Simulation summary

A free-standing 2D crystal of indium(II) sulfide (uniaxial strain ε$_{yy}$ = +0.75%, y in-plane and ⊥ shortest lattice vector) was studied in DFT (PBEsol), where its strain energy per atom equals 0.172 meV/atom and its 2D uniaxial stress σ (positive in tension) equals 0.432 N/m. SnHfO$_2$S (#123) (P = 6 GPa) was studied in GLLB-SC, where its m$_e$* equals 0.15 m0. L12 Mg$_3$In (#221) was studied in DFT (PBEsol), where its V/N equals 22.1 A^3/atom. Cs2RuCl6 (Fm-3m) (+0.75% uniaxial strain along [001]) was studied in DFT (PBE), where its theoretical bandgap energy equals 0.00 eV. InAl3AsBi3 (Cm) was studied in DFT (PBEsol), where its enthalpy of formation equals 0.01 eV per atom. trilithium antimonide (#123) was studied in DFT-LDA, where its DOS near E$_F$ (about ±0.2 eV) equals 0.458 states/eV per atom and its mean carrier speed at the Fermi energy equals 5.468 10⁵ m/s. nickel monosilicide (#194) (wurtzite input cell) was studied in DFT (PBEsol), where its V/N equals 15.0 A^3/atom. In the lab, NiSi (Pnma) shows a volume of 12.15 Å³/atom (diffraction). hexagonal tungsten mononitride (#187) ((0001)-plane biaxial strain: +2%) was studied in DFT-LDA, where its unit cell dimension a equals 2.883 Å, its c lattice constant equals 2.816 Å, its D$_{calc}$ equals 16.20 g cm⁻³, its avg. NN distance r$_{NN}$ equals 2.180 Å, its min. N–1NN distance equals 2.180 Å and its first-shell N bond distance (max.) equals 2.180 Å. In experiments on unstrained WN (hexagonal, P-6m2), the density is 15940 kg/m³. In experiments on unstrained WN (simple hexagonal, P-6m2), a = 2.893, c = 2.826 Å (298 K). Within PET-MAD-S 1.6 (machine-learned potential), K2PtSi2 (P-3m1) is found to have a single-crystal elastic constant C11 of -2.33 GPa, a single-crystal elastic constant C12 of 37.17 GPa, a single-crystal elastic constant C13 of 2.08 GPa, a single-crystal elastic constant C33 of 235.9 GPa and a single-crystal elastic constant C44 of -4.71 GPa. Within DFT (PBEsol), Ga6P5As (P-4m2) (+1% uniaxial strain along [100], other dimensions held) is found to have a theoretical E$_g$^dir of 1.329 eV. Within MACE-MPA-0 (machine-learned potential), Sr$_2$ScNbO$_6$ (#123) is found to have an isotropic shear modulus μ (Hill approximation) of 84.19 GPa, an E$_{Hill}$ of 212.1 GPa, a single-crystal elastic constant C11 of 305.9 GPa, a single-crystal elastic constant C12 of 74.44 GPa, a single-crystal elastic constant C13 of 74.52 GPa and a single-crystal elastic constant C33 of 268.2 GPa. Within PBE+U, EuNi$_4$Cd$_2$ (#140) is found to have an enthalpy of formation of -0.04 eV per atom. Hf$_2$ZrNbN$_4$ (#187) was studied in PET-MAD-S 1.6 (machine-learned potential) (remark: without LO-TO splitting), where its top zone-centre optical mode equals 660 1/cm. Within DFT (PBE), Fe$_5$Co$_3$ (#65) is found to have a magnetic moment of 2.26 μ_B/atom. orthorhombic magnesium silicon nitride (#33) (biaxially strained by +1.6% in the (001) plane, cell otherwise fixed) was studied in PET-OMat-S (machine-learned potential), where its strain energy per atom equals 7.269 meV/atom and its ⟨σ$_∥$⟩ (tension positive) equals 6.490 GPa. CsBi (#14) (shear strain of +6.75% between the [001] and [010] directions) was studied in PBE+D3(BJ), where its theoretical E$_g$^dir equals 0.305 eV.